First-principles data

crystal	symmetry	case	experiment	theory	remark	result
NbTaLi₂O₆	C2/c, no. 15	-	-	r2SCAN+rVV10	-	total energy with respect to the C2-ordered phase -0.068 meV/atom
SiGe	P3m1, no. 156	pressurized to 4 GPa	-	GFN1-xTB (tight binding)	-	atomic volume 22.0 Å3/atom
barium nickel niobate	P-3m1, no. 164	-	-	PBE+U	-	formation energy per atom -3.05 eV atom⁻¹
In3GaNAs3	Pm	-	-	DFT (PBE)	-	formation energy per atom -0.09 eV atom⁻¹
AlB7P8	Imm2	at 0.5 GPa	-	optB88-vdW	-	calculated band gap 0.00 eV
ZnCdMgO₃	P3m1, no. 156	-	-	PBE+D3(BJ)	-	conduction-band effective mass 0.19 m0
delta-titanium hydride	Fm-3m, no. 225	-	-	DFT (PBEsol)	doubtful: the cell is unstable against strain in DFT	elastic stiffness constant C11 127.4 GPa; elastic stiffness constant C12 163.4 GPa; elastic stiffness constant C44 -14.99 GPa
manganese(II) chloride	P4₂/nmc, no. 137	constrained to the ZnCl₂ lattice	-	PBE+D3(BJ)	-	⟨dNN⟩ 2.344 angstrom; average distance from the Mn site to its 4 nearest neighbors 2.344 angstrom
MgZnO2	P3m1	+3% biaxial strain in the (0001) plane	-	DFT (PBEsol)	-	ΔE vs. the undeformed cell 11.20 meV/atom; average in-plane stress (σxx + σyy)/2 (tensile > 0) 4.537 GPa
TaSbS₅	I4mm, no. 107	-	-	DFT (PBEsol)	-	calculated band gap 0.00 eV
CdPt₆Li	P4/mmm, no. 123	-	-	DFT (PBEsol)	-	formation energy per atom -0.27 eV atom⁻¹
antimony trisulfide	-	2D form, constrained to the Sb₂Se₃ lattice	-	HSE06@PBE	-	calculated minimum direct band gap 1.560 eV
CuCo	P-6m2, no. 187	-	-	optB88-vdW	doubtful: it includes the strain energy of another functional's geometry	formation energy per atom 0.16 eV atom⁻¹
Hf₃SSe₃Te₂	-	2D form	-	optB88-vdW	doubtful	ionization potential 5.09 eV
TiSi₃O₈	C2/m, no. 12	-	-	PBE0	-	calculated band gap 4.37 eV
antiperovskite ZnFe₃C	-	-	-	DFT (r2SCAN)	doubtful: it includes the strain energy of another functional's geometry	formation energy per atom 0.15 eV atom⁻¹
Ta2Mo2S7Se	P3m1	-	-	PBE+D3(BJ)	-	cell length a 3.243 angstrom; cell length c 24.18 angstrom; mass per unit volume 6.463 g cm⁻³; ⟨dNN⟩ 2.445 angstrom
ZnCd₃Se₄	P3m1, no. 156	-1.5% (0001) biaxial strain	-	DFT (PBEsol)	-	strain along the (0001) plane normal 1.235 %
GaScO₃	P6₃/mmc, no. 194	+2% uniaxial deformation along [0001], cell otherwise fixed	-	MACE-MPA-0 (machine-learned potential)	-	ΔE vs. the undeformed cell 3.167 meV/atom; uniaxial stress (tension positive) 4.361 GPa
γ-copper(I) iodide	-	-2.25% (111) biaxial strain	unstrained CuI (γ, F-43m): band gap 3.1 eV (direct)	PBE0	-	calculated band gap 2.91 eV
cadmium telluride	-	uniaxial strain ∥ [001]: +0.8%	unstrained CdTe (F-43m): highest zone-centre phonon 141 cm⁻¹ (Raman scattering)	Stillinger-Weber (force field)	without LO-TO splitting	ω_max(Γ) 170 cm-1
Ga₇Cu₂Gd₃	R-3m, no. 166	-	-	PBE+U	-	cell length a 5.513 angstrom; cell length c 25.39 angstrom
NiFeB₂	Pmc2₁, no. 26	uniaxial strain ∥ [100]: -0.75%	-	DFT (PBE)	-	ΔE vs. the undeformed cell 0.578 meV/atom; uniaxial stress (tension positive) -2.370 GPa
Al₂LuYO₆	I-42m, no. 121	-	-	DFT (PBEsol)	-	atomic volume 10.0 Å3/atom
4H-silicon carbide	-	+4.5% biaxial strain in (0001), no Poisson relaxation	unstrained SiC (3C, F-43m): smallest direct gap 6.0 eV (298 K)	HSE06@PBE	-	calculated minimum direct band gap 4.132 eV
zinc-blende SnC	F-43m	-	-	GW (G₀W₀@LDA)	-	calculated minimum direct band gap 1.384 eV
WNbO4	Cmmm	+1.5% biaxial strain in the (001) plane	-	rev-vdW-DF2	-	atomic volume 11.9 Å3/atom
Zr₂Hf₃N₅	R-3m, no. 166	+2% uniaxial deformation along [1-100], cell otherwise fixed	-	DFT (r2SCAN)	-	density of electronic states g(E) within roughly 0.2 eV on either side of the Fermi level 0.323 states/eV per atom; ΔE vs. the undeformed cell 6.413 meV/atom; uniaxial stress (tension positive) 8.986 GPa
SnPbLa₂O₆	R-3, no. 148	-	-	DFT (PBEsol)	without LO-TO splitting	ω_max(Γ) 589 cm-1
tetragonal zirconium oxysulfide	-	+0.75% (001) biaxial strain	-	GW (G₀W₀@PBE)	-	calculated minimum direct band gap 1.700 eV
BiAgNCl	R3m, no. 160	pressurized to 1.5 GPa	-	rev-vdW-DF2	-	volume change -2.092 %
VW₃GeSi₇	Imm2, no. 44	-	-	DFT (r2SCAN)	-	density of electronic states g(E) within roughly 0.4 eV on either side of the Fermi level 0.239 states/eV per atom